DFT results

[r²SCAN] ZnCo2Ga (Fm-3m): calculated E_g = 0.0 eV
[DFT-LDA] TiS2 (R3m), in the TiSe2 lattice: calculated E_g = 0.0 eV; vs measured: TiS2 (P-3m1): band gap = 0.3 eV (give or take 0.1, an indirect gap, at an unstated temperature, by angle-resolved photoemission, on a nearly stoichiometric sample)
[WC] InAlN2 (R3m), -0.8% biaxial strain in the (10-10) plane: calculated E_g = 0.8 eV; vs measured: Al0.5In0.5N (alloy, wurtzite, P63mc): optical gap = 2.56 eV (film, sputtered on sapphire, degenerate n-type 10^20-10^21 cm-3, Burstein-Moss shifted)
[HSE03] ErPdBi (F-43m): calculated E_g = 0.0 eV
[DFT-LDA] Zr2AgAuZn2 (P-6m2): calculated E_g = 0.0 eV
[HSE] AlSb (F-43m), -3.6% biaxial strain in the (001) plane: calculated E_g = 1.4 eV; vs measured: unstrained AlSb (F-43m): band gap = 1.6 eV
[HLE17] In2Ga2PAs3 (R3m): calculated E_g = 0.0 eV
[HSE] MgNb2S6 (C2/m): calculated E_g = 2.1 eV
[PBE0] Na2BaP2 (I4/mmm): calculated E_g = 1.3 eV
[HSE] WAlS3O (P-1) (remark: doubtful: a missing or small moment may come from starting with too little spin, or none): calculated E_g = 0.0 eV
[HSE] Cd2SSe (P-4m2): calculated E_g = 1.7 eV
[r²SCAN] AgInSTe (Cc): calculated E_g = 0.6 eV